OFR2 predicts that TaPd2 in Immm has a cell volume per atom of 15.3 Å³ per atom. In the lab, TaPd2 (Immm) shows a volume of 15.36 Å³/atom (diffraction). PET-OMat-S (machine-learned potential) predicts that MoNi$_4$ in I4/m, no. 87 has a ΔH$_f$ of -0.10 eV atom⁻¹. r2SCAN predicts that TiIr in Cmcm, no. 63 (at the lattice parameters of VIr) has a calculated E$_{gap}$ of 0.00 eV. In the lab, unstrained TiIr (phase not stated) shows a band gap of 0 eV (a metal, no gap). PBEsol predicts that TiNbNi$_2$Zn$_2$ in P-3m1, no. 164 has an elastic tensor component C$_{33}$ of 318.9 GPa, an elastic tensor component C$_{44}$ of 55.57 GPa, a ν$_H$ of 0.302, a polycrystalline longitudinal sound velocity of 5.809 km/s, a shear sound speed (polycrystalline) of 3.094 km/s and a Debye temperature (elastic) of 436.2 K. OFR2 gives PbGeTe4 in I422 a ΔH$_f$ of -0.04 eV atom⁻¹. r2SCAN gives Sr$_2$Mg$_3$O$_5$ in Immm, no. 71 (uniaxial strain ε = +0.8% along [001]) an energy relative to the unstrained structure of 0.499 meV per atom and a uniaxial stress (tension positive) of 1.535 GPa. PBEsol gives Ni$_8$LiCu$_3$ in P-3m1, no. 164 an incompressibility of 186 GPa. LDA gives Na$_2$PtS$_2$ in Cmc2$_1$, no. 36 a calculated direct band gap of 1.571 eV. PET-OMAD-S (machine-learned potential) predicts that AgInSb in Ima2, no. 46 has a cell volume per atom of 22.5 Å³ per atom. PBEsol predicts that ordered Si$_{0.5}$Ge$_{0.125}$Sn$_{0.375}$ in R3m, no. 160 ((0001) plane strained biaxially by +2%, remaining dimensions unchanged) (remark: doubtful) has an energy relative to the unstrained structure of 8.428 meV per atom. r2SCAN gives PtCo$_4$Pd in P2/m, no. 10 (at the lattice parameters of MnCo$_4$Pd) a mean NN distance of 2.454 Å and an average nearest-neighbor distance at the 12-coordinate Pt site of 2.624 Å. MS-B86bl predicts that LaCu$_2$BiO$_2$S$_2$ in P4mm, no. 99 has a conduction-band effective mass of 0.27 m_0.